DFT results

Q: What does MACE-MPA-0 (machine-learned potential) give for InScO3 [R3]?
A: The cell volume per atom is 13.3 A^3/atom.

Task: estimate the DFT-PBE result for Sc2MnS4Cl2 [I4/mmm] (under +0.75% shear between [110] and [001]).
Answer: computed energy gap 0.00 eV

Q: What does DFT-PBEsol give for GdYN2 [P-6m2] (at 10 GPa) (remark: without LO-TO splitting)?
A: The top zone-centre optical mode is 468 cm-1.

Q: What does DFT-r2SCAN give for Ta2CSi [Pmc2_1]?
A: The cell volume per atom is 14.0 A^3/atom.

Task: estimate the DFT-r2SCAN result for GaAlN2 [P3m1].
Answer: ΔHf -1.18 eV atom⁻¹

Task: estimate the SCAN result for a sheet of BiSbSe3.
Answer: IP 5.82 eV

When unstrained LaAlO3 (perovskite, R-3c) is measured, the band gap is 5.6 eV.
Task: estimate the TASK result for cubic LaAlO3 [Pm-3m] (+2% biaxial strain in the (001) plane).
Answer: computed energy gap 4.44 eV

Q: What does DFT-PBE give for AgIn [P4mm] (started as Cmm2) (remark: doubtful)?
A: The density of states within about 0.2 eV of the Fermi energy is 0.359 states/eV per atom.

Task: estimate the SevenNet-l3i5 (machine-learned potential) result for Sc2AlN3 [P-3m1] (at a pressure of 3 GPa) (remark: without LO-TO splitting).
Answer: top zone-centre optical mode 799 cm-1

Q: What does PET-MAD-S 1.6 (machine-learned potential) give for PtPdNi2Si4 [Pm]?
A: The cell volume per atom is 13.5 A^3/atom.

Task: estimate the DFT-r2SCAN result for Ti2Nb3VN6 [Cm].
Answer: total magnetic moment per atom 0.10 μ_B/atom

Q: What does RPBE give for YScN2 [P4/mmm]?
A: The ΔHf is -1.79 eV atom⁻¹.

Task: estimate the DFT-PBE result for Au2GaSn2Sb [P-4m2] (remark: doubtful: it includes the strain energy of another functional's geometry).
Answer: ΔHf -0.03 eV atom⁻¹

Task: estimate the GW (G0W0@PBE) result for Ru4GeSi3 [R3] (+2.4% (11-20) biaxial strain) (remark: doubtful: the step to a band edge, which was taken from another method's bands, may not hold here).
Answer: computed energy gap 0.18 eV

Q: What does PBE0 give for Pb4S3Se [R-3m] (-1% (0001) biaxial strain)?
A: The computed energy gap is 1.08 eV.

In the lab, unstrained CaSe (NaCl type, Fm-3m) shows a band gap of 3.85 eV (single crystal, 2 K, indirect, X conduction band to Gamma valence band).
Task: estimate the DFT (LDA) result for rock-salt CaSe [Fm-3m] (+1.12% shear strain between [001] and [110]).
Answer: computed energy gap 1.89 eV

Q: What does rev-vdW-DF2 give for Mo2SeTe3 [P3m1]?
A: The cell length a is 3.475 Å, the length of lattice vector c is 13.79 Å, the ρ_calc is 7.523 g cm⁻³, the mean nearest-neighbour distance is 2.672 Å, the minimum first-shell distance around Se is 2.569 Å and the longest Se bond length in the first coordination shell is 2.569 Å.

Q: What does DFT-r2SCAN give for Zn8S5Se3 [P3m1]?
A: The computed lowest direct bandgap is 2.028 eV.

Task: estimate the MACE-MPA-0+D3(BJ) (machine-learned potential) result for Mg3ZnO4 [P4/mmm] (at a pressure of 5 GPa) (remark: without LO-TO splitting).
Answer: top zone-centre optical mode 587 cm-1

Task: estimate the DFT-PBE result for PbHgZnTe3 [P3m1].
Answer: ρ_calc 6.305 g cm⁻³, mean nearest-neighbour distance 2.832 Å, cell length a 4.571 Å, length of lattice vector c 12.46 Å and Pb-site bond length averaged over the 4 nearest neighbours 3.164 Å

Q: What does DFT-PBE give for TaNb5C6 [P-6] (+1% (0001) biaxial strain)?
A: The density of states within about 0.4 eV of the Fermi energy is 0.540 states/eV per atom.

Task: estimate the DFT-PBEsol result for ZrMnGa2 [Cmmm].
Answer: cell volume per atom 15.8 A^3/atom

Q: What does WC give for TaCo [P-6m2]?
A: The density of states within about 0.2 eV of the Fermi energy is 1.437 states/eV per atom, the average electron speed at the Fermi level is 2.794 10⁵ m/s, the spin polarisation near the Fermi level is -15.54 % and the largest atomic spin magnetic moment is 0.673 μ_B.

Q: What does DFT-PBE give for 211 MAX phase Nb2AlC?
A: The density of states within about 0.2 eV of the Fermi energy is 0.398 states/eV per atom.

Task: estimate the DFT-PBEsol result for alpha-Mg3Bi2 [P-3m1].
Answer: cell volume per atom 27.5 A^3/atom

Q: What does DFT-r2SCAN give for Nb3WO8 [Cmmm] (at a pressure of 6 GPa)?
A: The cell length a is 6.947 Å, the cell parameter along the b axis is 6.980 Å, the length of lattice vector c is 5.638 Å, the ρ_calc is 7.174 g cm⁻³, the mean nearest-neighbour distance is 1.979 Å and the minimum first-shell distance around W is 1.916 Å.

Q: What does PET-OMAD-S+D3(BJ) (machine-learned potential) give for InS [P6_3/mmc]?
A: The shear modulus (VRH average) is 18.76 GPa, the Hill Young's modulus EH is 48.14 GPa, the single-crystal elastic constant C11 is 80.90 GPa, the single-crystal elastic constant C12 is 24.03 GPa, the single-crystal elastic constant C13 is 17.42 GPa and the single-crystal elastic constant C33 is 58.31 GPa.

Task: estimate the MACE-MPA-0 (machine-learned potential) result for Co6TiSiGe5 [P6mm].
Answer: ΔHf -0.31 eV atom⁻¹

Task: estimate the SevenNet-0 (machine-learned potential) result for InBP2 [P-4m2].
Answer: cell volume per atom 17.6 A^3/atom

Task: estimate the DFT-PBE result for GeSiCSn [P3m1].
Answer: cell length a 3.357 Å, length of lattice vector c 15.13 Å, ρ_calc 5.204 g cm⁻³ and mean nearest-neighbour distance 2.219 Å

Task: estimate the Vashishta (force field) result for alpha-quartz SiO2 [P3_121] (under biaxial strain of -1.5% in the (0001) plane, other dimensions fixed).
Answer: lowest ω_opt(Γ) (< 0 if imaginary) 119.3 cm-1

As measured, Nb3Sb (Pm-3n) has a highest zone-centre phonon of 257 cm⁻¹ (single crystal, 283 K, Raman scattering).
Task: estimate the DFT-PBE result for Nb3Sb [Pm-3n] (remark: without LO-TO splitting).
Answer: top zone-centre optical mode 232 cm-1